First-principles data

La3Rh2ZnGa2 (space group Imm2)
functional: PET-OMat-S (machine-learned potential)
bulk elastic modulus: 53 GPa

trigonal AlPbSb (space group P-3m1)
functional: MACE-MPA-0 (machine-learned potential)
remark: doubtful: it relaxed to a cell whose proportions differ from the given one's by over 8%
wavenumber of the lowest-lying optical phonon at the Brillouin zone centre (negative if imaginary): 22.30 cm-1

cubic Kr (krypton) (space group Im-3m)
functional: GW (G₀W₀@HSE06)
calculated band gap Eg: 11.80 eV
expt.: Kr (solid): band gap = 11.6 eV (between occupied and unoccupied single-particle bands)

ZrPdGe (space group P63mc)
functional: HSE06 hybrid DFT
volume per atom: 17.6 Å³ per atom

W2IrAg (space group Pmm2), at 4 GPa
functional: BEEF-vdW
volume per atom: 15.6 Å³ per atom

rhombohedral TlTaF6 (space group R-3m)
functional: r2SCAN meta-GGA
orientationally averaged effective hole mass (harmonic average): 1.476 mₑ
median energy of optical excitations: 8.798 eV

orthorhombic C2N2Se3 (space group Pnma)
functional: r2SCAN+D3(BJ)
formation energy: 0.45 eV/atom

tetragonal Ta8V (space group I4/mmm)
functional: SevenNet-l3i5 (machine-learned potential)
bulk elastic modulus: 191 GPa

ZrTiS4 (space group P2/m), +3% biaxial strain in the (100) plane, other dimensions held
functional: TPSS
calculated smallest valence-to-conduction band gap at the same k-point: 0.760 eV

tetragonal MnFeNi4Ga2 (space group P4/mmm)
functional: r2SCAN meta-GGA
magnetic moment: 1.11 μB/atom

InS (space group P63/mmc)
functional: HSE06+D3
volume per atom: 27.0 Å³ per atom
expt.: InS (Pnnm): volume = 23.29 Å³/atom (diffraction)

tetragonal IrCoNi2Al4 (space group I4mm)
functional: DFT-LDA
formation energy: -0.74 eV/atom

tetragonal SnHg3Se4 (space group I4/mmm)
functional: DFT-LDA
remark: doubtful: it includes the strain energy of another functional's geometry
formation energy: -0.28 eV/atom

monoclinic NiPtBi3 (space group P21/m)
functional: HSE06 hybrid DFT
volume per atom: 23.1 Å³ per atom

TaMoAuAl5 (space group Pmm2)
functional: GGA-PBEsol
volume per atom: 15.4 Å³ per atom

cubic Cs2KCrF6 (space group Fm-3m)
functional: LDA+U
magnetic moment: 0.30 μB/atom

monoclinic Pd3Cu7 (space group C2/m), uniaxial [001] strain of -2.4%
functional: DFT-LDA
DOS within ~0.2 eV of EF: 0.306 states/eV per atom

rhombohedral Al6GaP4As3 (space group R3m), (0001) plane strained biaxially by +1.6%
functional: PET-MAD-S 1.6 (machine-learned potential)
volume per atom: 22.0 Å³ per atom

trigonal TiZr3SSe7 (space group P3m1)
functional: rev-vdW-DF2
remark: doubtful: the gap is so narrow that the bands may be crossed or inverted
calculated smallest valence-to-conduction band gap at the same k-point: 0.179 eV

rhombohedral BiInS3 (space group R3m), using the BiInSe3 cell parameters
functional: r2SCAN+D3(BJ)
remark: doubtful
orientationally averaged effective hole mass (harmonic average): 1.119 mₑ

trigonal In5GaP6 (space group P3m1)
functional: GGA-PBEsol
orientationally averaged effective hole mass (harmonic average): 0.149 mₑ

Au2ZnSnS4 (space group I-42m)
functional: DFT-LDA
volume per atom: 21.9 Å³ per atom

HfV2N3 (space group P21/m)
functional: MACE-MPA-0 (machine-learned potential)
Voigt–Reuss–Hill shear modulus: 89.11 GPa
Hill-averaged Young's modulus: 232.5 GPa
Hill-averaged Poisson ratio: 0.304
polycrystalline P-wave velocity: 5.917 km s⁻¹
speed of sound (shear waves, polycrystal): 3.138 km s⁻¹
Debye characteristic temperature from elastic data: 486.9 K

cubic Sr3MgO4 (space group Pm-3m)
functional: rigid-ion Morse (force field)
volume per atom: 15.6 Å³ per atom

orthorhombic BeZnSeTe (space group P2221)
functional: r2SCAN meta-GGA
E − E(Pmm2 ordering): -1.207 meV per atom

monoclinic Mg3Hg3Se5Te (space group C2/m)
functional: BLYP
remark: doubtful: it includes the strain energy of another functional's geometry
formation energy: -0.66 eV/atom

CoPd2Zn (space group P4mm), -0.75% biaxial strain in the (001) plane
functional: HSE06 hybrid DFT
DOS within ~0.2 eV of EF: 0.367 states/eV per atom
spin polarisation in the vicinity of the Fermi level: -36.02 %
highest spin magnetic moment among all atomic sites: 2.248 Bohr magnetons

tetragonal FeNi3Pt4 (space group I4/mmm)
functional: GGA-PBEsol
volume per atom: 13.0 Å³ per atom

orthorhombic TlPbCl3 (thallium lead trichloride) (space group Pnma), using the TlPbBr3 cell parameters
functional: GGA-PBEsol
remark: doubtful: a control may not isolate what it is meant to, or may not be quite as described
CBM effective mass: 0.44 mₑ

Sr3As2 (space group Fdd2)
functional: GGA-PBEsol
volume per atom: 35.7 Å³ per atom

WTa3Se8 (space group P-6m2)
functional: r2SCAN+rVV10
DOS within ~0.4 eV of EF: 0.496 states/eV per atom

monoclinic Tl2Te5 (space group C2/c)
functional: rVV10
theoretical density: 6.766 g cm⁻³
mean nearest-neighbor separation: 3.007 Å
lattice parameter a: 16.73 Å
lattice constant b: 4.585 Å
lattice parameter c: 40.20 Å
angle β between the conventional lattice vectors a and c: 91.21 °